Simulation summary

Tl2OsSbO6 in Imm2; r2SCAN meta-GGA; formation enthalpy: -1.18 eV per atom
Sc6ZnGa in Fm-3m; r2SCAN meta-GGA; V/N: 21.1 Å3/atom
thallium monoiodide in F-43m; GGA-PBE; V/N: 62.8 Å3/atom [expt.: TlI (Pm-3m): volume = 36.99 Å³/atom (diffraction)]
YScS3 in Pnma; HSEsol; formation enthalpy: -2.29 eV per atom
NaBaPO4 in P-3m1; HSE06 hybrid DFT; V/N: 14.8 Å3/atom
BiSbIBr in C2/m; HSE06 hybrid DFT; computed band gap: 1.07 eV
PaOF3 in P2/m; HSE06 hybrid DFT; computed band gap: 5.18 eV
palmierite-type Ba3Nb2O8; HSE06 hybrid DFT; V/N: 17.5 Å3/atom [expt.: volume = 17.29 Å³/atom (diffraction)]
CsKSrSn4 in R3m; GGA-PBE; ρ: 4.48 g/cm³; formation energy with respect to competing phases: 47 meV/atom; cohesion energy: 2.63 eV per atom
SrZn2N2 in P-3m1; HSEsol; computed direct gap E_g^dir: 1.76 eV; ρ: 6.28 g/cm³; formation energy with respect to competing phases: -28 meV/atom [expt.: band gap = 1.6 eV (powder)]
Th2Au2In in P4/mbm; r2SCAN meta-GGA; formation enthalpy: -0.72 eV per atom
KBeH3 in I4/mmm; r2SCAN meta-GGA; ρ: 1.32 g/cm³; cohesion energy: 2.61 eV per atom
CeCo3Al6 in Pmma; r2SCAN meta-GGA; maximum local moment m_max: 0.69 μB; μ_0M: 0.10 T; abs((N_↑ − N_↓)/(N_↑ + N_↓)) at E_F: 66 %; ferromagnetic stabilization energy relative to the lowest competing magnetic order: 2 meV per magnetic atom
VBr3 in P-1; r²SCAN+U+rVV10; V/N: 27.5 Å3/atom
montebrasite (LiAl(PO4)(OH)); r²SCAN+rVV10; V/N: 8.8 Å3/atom [expt.: volume = 8.90 Å³/atom (diffraction)]
PbCrO3 in R-3; HSE06 hybrid DFT; computed band gap: 0.00 eV